Calculated properties

Q: What does hybrid DFT (HSE06) give for monoclinic B2O2NH (space group Cc, No. 9)?
A: The total magnetic moment per atom is 0.00 μB/atom.

Q: What does r2SCAN+rVV10 give for tetragonal lithium tetrahydridoborate (space group P4_2/nmc, No. 137)?
A: The ρ_calc is 0.81 g cm⁻³, the energy relative to the most stable decomposition products is 27 meV atom⁻¹ and the energy of cohesion is 3.22 eV atom⁻¹.
In the lab, LiBH4 (phase not stated) shows a density of 0.66 g/cm³ (298 K, orthorhombic).

Task: estimate the DFT (r2SCAN) result for monoclinic Al2RbF7 (space group P2/c, No. 13).
Answer: volume per atom 12.6 Å3/atom

Task: estimate the r2SCAN+rVV10 result for monoclinic HfAgRbTe3 (space group P2_1/m, No. 11).
Answer: bulk modulus 28 GPa

Task: estimate the DFT (r2SCAN) result for tetragonal InNi2Mg2 (space group P4/mbm, No. 127).
Answer: volume per atom 16.4 Å3/atom

Task: estimate the DFT (r2SCAN) result for cubic AuLuGe (space group F-43m, No. 216) (spin polarization neglected).
Answer: modulus of rigidity 40 GPa and Young's modulus of elasticity 105 GPa

Task: estimate the r2SCAN+U+rVV10 result for orthorhombic molybdenum oxide dibromide (space group Immm, No. 71).
Answer: ρ_calc 4.98 g cm⁻³, energy relative to the most stable decomposition products 62 meV atom⁻¹ and total density of states (TDOS) at EF 0.11 per eV per atom

Q: What does r2SCAN+U give for orthorhombic Rb2GeO3 (space group Cmc2_1, No. 36)?
A: The volume per atom is 20.1 Å3/atom.
Experimentally, Rb2GeO3 (P21/c) has a volume of 19.72 Å³/atom (diffraction).

Task: estimate the r2SCAN+D4 result for triclinic C5H8O4Se2 (space group P1, No. 1).
Answer: volume per atom 11.0 Å3/atom

Q: What does G0W0 with spin-orbit coupling give for rhombohedral Bi2PbSe4 (space group R-3m, No. 166)?
A: The calculated Eg is 0.30 eV.
When it is measured, the band gap is 0.32 eV.

Task: estimate the DFT (r2SCAN) result for tetragonal Ir2NiTa (space group P4/mmm, No. 123).
Answer: formation energy per atom -0.57 eV atom⁻¹

Task: estimate the hybrid DFT (HSE06) result for monoclinic Si3As2P (space group P2/m, No. 10).
Answer: calculated direct band gap 2.04 eV

Task: estimate the r2SCAN+rVV10 result for triclinic ArNiF4 (space group P-1, No. 2).
Answer: ρ_calc 3.18 g cm⁻³, energy relative to the most stable decomposition products 37 meV atom⁻¹ and energy of cohesion 2.73 eV atom⁻¹

Q: What does r2SCAN+U+rVV10 give for hexagonal ordered W0.5Mo0.5Br3 (space group P-62m, No. 189)?
A: The maximum local magnetic moment is 2.24 μ_B and the magnetization is 0.00 T.

Q: What does DFT (r2SCAN) give for orthorhombic InAuCs2 (space group Cmcm, No. 63)?
A: The ρ_calc is 5.12 g cm⁻³, the energy of cohesion is 2.02 eV atom⁻¹ and the total density of states (TDOS) at EF is 0.87 per eV per atom.

Q: What does DFT (r2SCAN) give for monoclinic Ga9Ir2Np3 (space group C2/m, No. 12)?
A: The total magnetic moment per atom is 0.00 μB/atom.

Task: estimate the DFT (r2SCAN) result for rhombohedral potassium lanthanum sulfide (space group R-3m, No. 166).
Answer: ρ_calc 3.45 g cm⁻³, energy relative to the most stable decomposition products -127 meV atom⁻¹ and energy of cohesion 4.87 eV atom⁻¹

Task: estimate the DFT (r2SCAN) result for CaCuTeI (space group P3m1).
Answer: total magnetic moment per atom 0.00 μB/atom

Q: What does DFT (r2SCAN) give for hexagonal IrNi3GdB (space group P6/mmm, No. 191)?
A: The formation energy per atom is -0.44 eV atom⁻¹.

Task: estimate the hybrid DFT (HSE06) result for Sr4SiI3Br (space group C2/m).
Answer: calculated direct band gap 0.82 eV

Task: estimate the DFT (r2SCAN) result for hexagonal Ir3LuB2 (space group P6/mmm, No. 191).
Answer: modulus of rigidity 136 GPa and Young's modulus of elasticity 348 GPa

Task: estimate the r2SCAN+U result for orthorhombic CoSbO4 (space group F222, No. 22).
Answer: maximum local magnetic moment 2.99 μ_B, magnetization 0.00 T and magnetic energy difference ΔE = E_other − EFM (lowest-energy other order) -167.4 meV per magnetic atom

Q: What does hybrid DFT (HSE06) give for rhombohedral ordered BSe0.5S0.5 (space group R3m, No. 160)?
A: The calculated Eg is 2.79 eV.

Q: What does DFT-PBE give for rhombohedral MgLi8Ge (space group R-3m, No. 166)?
A: The volume per atom is 17.7 Å3/atom.

Task: estimate the DFT (r2SCAN) result for tetragonal OsSmLi (space group P4/nmm, No. 129) (spin polarization neglected).
Answer: ρ_calc 8.98 g cm⁻³ and total density of states (TDOS) at EF 0.663 per eV per atom

Q: What does DFT (r2SCAN) give for monoclinic VTh2S5 (space group C2/c, No. 15)?
A: The volume per atom is 21.7 Å3/atom.

Q: What does HSEsol give for orthorhombic PtK2As2 (space group Cmcm, No. 63)?
A: The calculated direct band gap is 0.92 eV, the calculated SOC-corrected band gap is 0.92 eV, the ρ_calc is 5.12 g cm⁻³ and the energy relative to the most stable decomposition products is -31 meV atom⁻¹.

Q: What does hybrid DFT (HSE06) give for chalcopyrite ZnSiSb2?
A: The total magnetic moment per atom is 0.00 μB/atom.

Q: What does a test of r2SCAN+U's magnetic order (no splitting calculated) give for monoclinic Ni2PO4F (space group C2/m, No. 12)?
A: The HSE06 mean altermagnetic band splitting is 0.000 eV.

Q: What does DD-r2SCANH with spin-orbit coupling give for BaB2O3F2 (space group P31m)?
A: The calculated Eg is 11.27 eV.

Task: estimate the DFT (r2SCAN) result for orthorhombic AgLiS (space group Cmme, No. 67).
Answer: volume per atom 18.1 Å3/atom

Task: estimate the DFT (r2SCAN) result for hexagonal AlUSi (space group P6_3/mmc, No. 194).
Answer: formation energy per atom -0.35 eV atom⁻¹